DFT results

DFT-PBEsol run on BaTiO2S in P4/mmm, no. 123, under 7.5 GPa pressure finished: a = 4.025 Å, length of lattice vector c = 4.643 Å, density ρ = 5.502 g/cm³, mean distance to the closest neighbouring atom = 2.241 Å, distance from oxygen to the closest atom in its first coordination shell = 2.013 Å, distance from oxygen to the furthest atom in its first coordination sphere = 2.013 Å
DFT-PBE run on TiMoSi2 in Pmc2_1, no. 26, biaxially strained by +1.5% in the (100) plane finished: a = 3.831 Å, b lattice parameter = 4.952 Å, length of lattice vector c = 6.197 Å, density ρ = 5.650 g/cm³, mean distance to the closest neighbouring atom = 2.504 Å, distance from titanium to the closest atom in its first coordination shell = 2.560 Å
DFT-PBEsol run on Nb3WO8 in Immm, no. 71, under 20 GPa pressure finished: a = 5.515 Å, b lattice parameter = 6.835 Å, length of lattice vector c = 6.852 Å, density ρ = 7.593 g/cm³, mean distance to the closest neighbouring atom = 1.949 Å, distance from niobium to the closest atom in its first coordination shell = 1.947 Å
PBE+D3(BJ) run on TaMo3S6Se2 in Pm, no. 6, biaxially strained by -1% in the (001) plane finished: a = 5.518 Å, b lattice parameter = 3.188 Å, length of lattice vector c = 12.24 Å, density ρ = 6.316 g/cm³, mean distance to the closest neighbouring atom = 2.426 Å, distance from sulfur to the closest atom in its first coordination shell = 2.397 Å
DFT-PBE run on defect chalcopyrite zinc indium selenide, biaxially strained by -1% in the (001) plane finished: a = 5.751 Å, length of lattice vector c = 11.88 Å, density ρ = 5.162 g/cm³, mean distance to the closest neighbouring atom = 2.536 Å, distance from indium to the closest atom in its first coordination shell = 2.632 Å, distance from indium to the furthest atom in its first coordination sphere = 2.638 Å [lab value: unstrained ZnIn2Se4 (defect chalcopyrite, I-4): a = 5.711, c = 11.42 Å (298 K), density = 5.44 g/cm³]
DFT-PBEsol run on erbium disilicide (ErSi2) in P6/mmm, no. 191, ε_[0001] = -2%, uniaxial finished: a = 4.037 Å, length of lattice vector c = 3.727 Å, density ρ = 7.052 g/cm³, mean distance to the closest neighbouring atom = 2.549 Å, distance from silicon to the closest atom in its first coordination shell = 2.331 Å, distance from silicon to the furthest atom in its first coordination sphere = 2.331 Å [lab value: unstrained ErSi2 (P6/mmm): density = 7.257 g/cm³ (X-ray); unstrained ErSi2 (hexagonal, P6/mmm): a = 3.78 Å]
DFT-PBEsol run on BaSrTi2O6 in P4/mmm, P4/mmm order with 67% unlike pairs finished: a = 3.932 Å, length of lattice vector c = 7.853 Å, density ρ = 5.699 g/cm³, mean distance to the closest neighbouring atom = 2.126 Å
DFT-PBE run on Sn3GeSi2N8 in Pm, -0.75% biaxial strain in the (001) plane finished: a = 8.223 Å, b lattice parameter = 3.179 Å, length of lattice vector c = 8.375 Å, density ρ = 5.126 g/cm³, mean distance to the closest neighbouring atom = 1.843 Å, distance from tin to the closest atom in its first coordination shell = 1.995 Å
DFT-r2SCAN run on gamma-lithium orthovanadate finished: a = 10.81 Å, b lattice parameter = 6.300 Å, length of lattice vector c = 5.045 Å, density ρ = 2.625 g/cm³, mean distance to the closest neighbouring atom = 1.799 Å, distance from oxygen to the closest atom in its first coordination shell = 1.713 Å
DFT-PBEsol run on ordered YSc0.5In0.5N2 in P2/m, no. 10 finished: a = 5.744 Å, b lattice parameter = 3.345 Å, length of lattice vector c = 5.818 Å, density ρ = 6.241 g/cm³, mean distance to the closest neighbouring atom = 2.329 Å, angle between the a and c axes of the conventional cell = 110.5 deg
DFT-PBE run on TbCr6Si6 in P6/mmm, no. 191 finished: a = 4.990 Å, length of lattice vector c = 8.109 Å
DFT-PBEsol run on ordered Mg0.25Zn0.75S in P3m1, no. 156 finished: a = 3.832 Å, length of lattice vector c = 12.60 Å, density ρ = 3.614 g/cm³, mean distance to the closest neighbouring atom = 2.334 Å, distance from sulfur to the closest atom in its first coordination shell = 2.318 Å, distance from sulfur to the furthest atom in its first coordination sphere = 2.454 Å
rev-vdW-DF2 run on GeBi2Sb2Te7 in P3m1, no. 156, biaxially strained by -1.6% in the (0001) plane finished: a = 4.278 Å, length of lattice vector c = 24.24 Å, density ρ = 7.036 g/cm³, mean distance to the closest neighbouring atom = 3.038 Å, distance from tellurium to the closest atom in its first coordination shell = 2.992 Å, distance from tellurium to the furthest atom in its first coordination sphere = 3.261 Å
DFT-PBE run on V3Rh2PtGa3 in P-62m finished: a = 7.306 Å, length of lattice vector c = 2.789 Å
DFT-PBEsol run on NaSr2OsS6 in Fm-3m, no. 225, under 3 GPa pressure finished: a = 9.433 Å, density ρ = 4.596 g/cm³, mean distance to the closest neighbouring atom = 2.511 Å, distance from sodium to the closest atom in its first coordination shell = 2.430 Å, distance from sodium to the furthest atom in its first coordination sphere = 2.430 Å, volume change = -4.700 %
DFT-r2SCAN run on LaThW2B8 in Amm2, no. 38, biaxially strained by +0.75% in the (001) plane finished: a = 3.775 Å, b lattice parameter = 7.614 Å, length of lattice vector c = 9.683 Å, density ρ = 9.845 g/cm³, mean distance to the closest neighbouring atom = 2.065 Å, distance from boron to the closest atom in its first coordination shell = 1.743 Å
DFT-PBEsol run on zinc-blende InP in F-43m finished: a = 5.881 Å, density ρ = 4.760 g/cm³, mean distance to the closest neighbouring atom = 2.547 Å [lab value: a = 5.869 Å (zincblende, table headed low temperature), density = 4.78 g/cm³ (zincblende)]
DFT-PBEsol run on aluminium sulfide (Al2S3) in Cc, no. 9, biaxially strained by -1.5% in the (001) plane finished: a = 10.99 Å, b lattice parameter = 6.310 Å, length of lattice vector c = 6.978 Å, density ρ = 2.406 g/cm³, mean distance to the closest neighbouring atom = 2.221 Å, distance from sulfur to the closest atom in its first coordination shell = 2.177 Å [lab value: unstrained Al2S3 (wurtzite, P63mc): density = 2.55 g/cm³]
DFT-PBE run on La2Co2AlAs in P4mm, no. 99, biaxially strained by +0.5% in the (001) plane finished: a = 4.235 Å, length of lattice vector c = 7.075 Å, density ρ = 6.511 g/cm³, mean distance to the closest neighbouring atom = 2.635 Å, distance from arsenic to the closest atom in its first coordination shell = 2.437 Å, distance from arsenic to the furthest atom in its first coordination sphere = 2.437 Å
DFT-PBE run on NbV2WSi8 in Pmmm, no. 47 finished: a = 3.196 Å, b lattice parameter = 6.414 Å, length of lattice vector c = 7.930 Å, density ρ = 6.162 g/cm³, mean distance to the closest neighbouring atom = 2.573 Å, distance from silicon to the closest atom in its first coordination shell = 2.508 Å
DFT-r2SCAN run on niobium(V) oxide (Nb2O5) in P2/m, no. 10, ε_[010] = -1%, uniaxial finished: a = 3.848 Å, b lattice parameter = 3.814 Å, length of lattice vector c = 6.747 Å, density ρ = 4.595 g/cm³, mean distance to the closest neighbouring atom = 1.911 Å, distance from oxygen to the closest atom in its first coordination shell = 1.901 Å [lab value: Nb2O5 (P2/m): a = 21.08, b = 3.83, c = 19.33 Å (298 K, powder X-ray diffraction, on the paper's own axes); unstrained Nb2O5 (H-Nb2O5, P2/m): density = 4.55 g/cm³]
DFT-PBE run on Li2AgSb in Cmcm, no. 63 finished: a = 8.091 Å, b lattice parameter = 7.387 Å, length of lattice vector c = 5.544 Å, density ρ = 4.881 g/cm³, mean distance to the closest neighbouring atom = 2.786 Å, distance from antimony to the closest atom in its first coordination shell = 2.736 Å
DFT-PBE run on KNbO2S in P4mm, no. 99, biaxially strained by +4.5% in the (001) plane finished: a = 4.022 Å, length of lattice vector c = 5.990 Å, density ρ = 3.360 g/cm³, mean distance to the closest neighbouring atom = 2.242 Å, distance from potassium to the closest atom in its first coordination shell = 2.831 Å, distance from potassium to the furthest atom in its first coordination sphere = 3.159 Å
DFT-PBE run on ordered AlP0.75As0.25 in P-4m2, no. 115 finished: a = 3.934 Å, length of lattice vector c = 11.11 Å, density ρ = 2.663 g/cm³, mean distance to the closest neighbouring atom = 2.400 Å, distance from arsenic to the closest atom in its first coordination shell = 2.454 Å, distance from arsenic to the furthest atom in its first coordination sphere = 2.454 Å
DFT-PBE run on ordered NiSi0.25Ge0.75 in Pm, no. 6, ε_[100] = +0.5%, uniaxial finished: a = 5.385 Å, b lattice parameter = 3.427 Å, length of lattice vector c = 5.800 Å, density ρ = 7.457 g/cm³, mean distance to the closest neighbouring atom = 2.341 Å, distance from germanium to the closest atom in its first coordination shell = 2.349 Å
DFT-PBE run on Ga5AlAs6 in Cm, no. 8 finished: a = 7.057 Å, b lattice parameter = 12.22 Å, length of lattice vector c = 7.056 Å, density ρ = 4.775 g/cm³, mean distance to the closest neighbouring atom = 2.491 Å, angle between the a and c axes of the conventional cell = 109.5 deg
DFT-PBE run on GeCO4 in C2, no. 5, under 5 GPa pressure finished: a = 8.680 Å, b lattice parameter = 5.270 Å, length of lattice vector c = 6.533 Å, density ρ = 3.304 g/cm³, mean distance to the closest neighbouring atom = 1.466 Å, distance from germanium to the closest atom in its first coordination shell = 1.746 Å
DFT-PBE run on MnAl2Pb3 in R-3c, no. 167 finished: a = 5.907 Å, length of lattice vector c = 29.51 Å
PBE+U run on Ni5B3O9F in Cm, no. 8 finished: a = 7.480 Å, b lattice parameter = 15.59 Å, length of lattice vector c = 3.075 Å, angle between the a and c axes of the conventional cell = 99.70 deg
PBE+D3(BJ) run on Sb2Te3 in R-3m, at 6 GPa finished: a = 4.127 Å, length of lattice vector c = 28.81 Å, density ρ = 7.341 g/cm³, mean distance to the closest neighbouring atom = 2.969 Å, distance from antimony to the closest atom in its first coordination shell = 2.946 Å, distance from antimony to the furthest atom in its first coordination sphere = 3.060 Å [lab value: Sb2Te3 (R-3m) at ambient pressure: density = 6.5 g/cm³ (300 K); Sb2Te3 (hexagonal, R-3m) at ambient pressure: a = 4.24 Å]
DFT-PBE run on MgTiHg6 in P-6m2, no. 187 finished: a = 6.462 Å, length of lattice vector c = 4.800 Å, density ρ = 12.21 g/cm³, mean distance to the closest neighbouring atom = 3.004 Å
DFT-PBE run on hexagonal BaVSe3, spin-restricted finished: a = 7.079 Å, length of lattice vector c = 5.778 Å, density ρ = 5.630 g/cm³, mean distance to the closest neighbouring atom = 2.720 Å [lab value: BaVSe3 (P63/mmc): a = 6.999, c = 5.862 Å (295 K)]